Simulation summary

Task: estimate the rev-vdW-DF2 result for rock-salt SrO (Fm-3m) (-0.8% uniaxial strain along [111]).
Answer: mean atomic volume 17.5 Å3/atom
Measurements on unstrained SrO (Fm-3m) find a volume of 17.19 Å³/atom (298 K, diffraction).